Computed values

ZrNbRu2Si2 [No. 6]
functional: vdW-DF-C09
density of states within about 0.4 eV of the Fermi level: 0.624 states/eV per atom

ordered Y5Ge1.5Si1.5 [No. 189], under uniaxial strain of -1.5% in the [0001] direction
functional: DFT (PBEsol)
remark: doubtful: the average over energy may be far from the value at the Fermi level itself, and can even change the other way
density of states within about 0.4 eV of the Fermi level: 0.672 states/eV per atom

VNb3S4Se4 [No. 164]
functional: PBE+D3(BJ)
density of states within about 0.4 eV of the Fermi level: 0.546 states/eV per atom
spin polarisation near the Fermi level: 3.40 %
largest spin moment on one atom: 0.684 μB

brunogeierite (GeFe2O4), under 6 GPa pressure
functional: DFT (PBEsol)
density of states within about 0.4 eV of the Fermi level: 0.452 states/eV per atom
spin polarisation near the Fermi level: -98.42 %
largest spin moment on one atom: 3.689 μB
observed: GeFe2O4 (Fd-3m): ordered moment 3 μB (for Fe, give or take 0.1, in a non-coplanar order with six propagation vectors, by neutron diffraction, on a single crystal)

ordered W0.5Mo0.5N [No. 156]
functional: DFT (PBE)
density of states within about 0.4 eV of the Fermi level: 0.397 states/eV per atom

WMo5C6 [No. 38], under uniaxial strain of -0.5% in the [001] direction
functional: TPSS
density of states within about 0.4 eV of the Fermi level: 0.211 states/eV per atom
energy relative to the unstrained cell: 0.460 meV/atom
uniaxial stress, positive in tension: -2.745 GPa

VW4Ge3Si7 [Cm]
functional: DFT (r2SCAN)
density of states within about 0.4 eV of the Fermi level: 0.227 states/eV per atom

FeCoO2 [No. 156], under uniaxial strain of +1.5% in the [0001] direction
functional: optB86b-vdW
density of states within about 0.4 eV of the Fermi level: 1.119 states/eV per atom
spin polarisation near the Fermi level: -66.81 %
largest spin moment on one atom: 3.620 μB

W3NbS8 [No. 187], (0001) in-plane biaxial strain of +3%, no out-of-plane cell relaxation
functional: r2SCAN+rVV10
remark: doubtful
density of states within about 0.4 eV of the Fermi level: 0.185 states/eV per atom

Ba4As3 [No. 220], under uniaxial strain of -4.5% in the [001] direction
functional: DFT (PBEsol)
density of states within about 0.4 eV of the Fermi level: 0.636 states/eV per atom
energy relative to the unstrained cell: 13.83 meV/atom
uniaxial stress, positive in tension: -2.866 GPa

IrMnS4 [No. 14]
functional: PW91
remark: doubtful
density of states within about 0.4 eV of the Fermi level: 0.155 states/eV per atom

Si6CGe5 [P3m1], +3% biaxial strain in the (0001) plane, other dimensions held
functional: DFT (PBEsol)
density of states within about 0.4 eV of the Fermi level: 0.087 states/eV per atom
mean in-plane stress, positive in tension: 5.592 GPa

RuCo3Si8 [No. 166], +2.4% equibiaxial strain in (0001)
functional: revTPSS
density of states within about 0.4 eV of the Fermi level: 0.399 states/eV per atom

TiNbAlC [P-3m1]
functional: DFT (PBE)
density of states within about 0.4 eV of the Fermi level: 0.344 states/eV per atom

CoPtAl2 [No. 156]
functional: DFT (PBEsol)
remark: doubtful
density of states within about 0.4 eV of the Fermi level: 0.658 states/eV per atom
largest spin moment on one atom: 1.851 μB

Ga3Al3N3As2P [No. 157], (0001) in-plane biaxial strain of -3.6%, no out-of-plane cell relaxation
functional: DFT (PBEsol)
density of states within about 0.4 eV of the Fermi level: 0.142 states/eV per atom
energy relative to the unstrained cell: 33.20 meV/atom
mean in-plane stress, positive in tension: -9.489 GPa

AuCu2Sn3 [Cm]
functional: DFT (PBE)
density of states within about 0.4 eV of the Fermi level: 0.380 states/eV per atom

In2AlNSb2 [No. 12]
functional: DFT (PBE)
density of states within about 0.4 eV of the Fermi level: 0.362 states/eV per atom

HfZr2VN4 [No. 25], ferromagnetic (100) planes stacked antiferromagnetically
functional: DFT (PBE)
density of states within about 0.4 eV of the Fermi level: 0.368 states/eV per atom
largest spin moment on one atom: 1.587 μB
energy relative to the ferromagnetic start: -37.18 meV per V atom

AuAgSn2 [No. 156]
functional: PW91
density of states within about 0.4 eV of the Fermi level: 0.371 states/eV per atom

W3VS5Se3 [No. 156]
functional: DFT (r2SCAN)
density of states within about 0.4 eV of the Fermi level: 0.118 states/eV per atom
spin polarisation near the Fermi level: -35.55 %
largest spin moment on one atom: 1.025 μB

Cu2Sb-type Mn2Sb, (001) in-plane biaxial strain of -2.4%, no out-of-plane cell relaxation
functional: DFT (PBE)
density of states within about 0.4 eV of the Fermi level: 0.838 states/eV per atom
largest spin moment on one atom: 3.105 μB
mean in-plane stress, positive in tension: -5.450 GPa
observed: unstrained Mn2Sb (P4/nmm): ordered moment 2.13 μB (single crystal, for Mn, single-crystal neutron diffraction extrapolated to 0 K)

Zr4Nb2C3N3 [P-3m1], P-3m1 order with 33% unlike pairs
functional: TPSS
density of states within about 0.4 eV of the Fermi level: 0.292 states/eV per atom

Ta6CAsN4 [No. 6], under uniaxial strain of +2% in the [100] direction
functional: DFT (PBE)
density of states within about 0.4 eV of the Fermi level: 0.210 states/eV per atom
energy relative to the unstrained cell: 3.896 meV/atom
uniaxial stress, positive in tension: 4.828 GPa

AuSbAsI [No. 156], under 2 GPa pressure
functional: PW91
density of states within about 0.4 eV of the Fermi level: 0.465 states/eV per atom

Ba3HfNb2O9 [No. 123]
functional: r2SCAN+rVV10
density of states within about 0.4 eV of the Fermi level: 0.174 states/eV per atom

PtSb2 [No. 157], fixed PtBi2 cell
functional: DFT (PBEsol)
density of states within about 0.4 eV of the Fermi level: 0.434 states/eV per atom

pyrite CuS2, relaxed from Pa-3
functional: PBE+D3(BJ)
density of states within about 0.4 eV of the Fermi level: 0.472 states/eV per atom
energy relative to the Pnnm structure: -1.87 meV/atom

Sn7Ge2Si7 [P3m1], at 1 GPa
functional: DFT (PBEsol)
density of states within about 0.4 eV of the Fermi level: 0.173 states/eV per atom

Ti5Pt3Si8 [No. 6]
functional: LAK
density of states within about 0.4 eV of the Fermi level: 0.465 states/eV per atom

Ta2VN3 [No. 187]
functional: LDA (VWN)
density of states within about 0.4 eV of the Fermi level: 0.385 states/eV per atom

CoAl [No. 166], C2/m ordering
functional: DFT-LDA
density of states within about 0.4 eV of the Fermi level: 0.916 states/eV per atom
spin polarisation near the Fermi level: -46.59 %
largest spin moment on one atom: 0.819 μB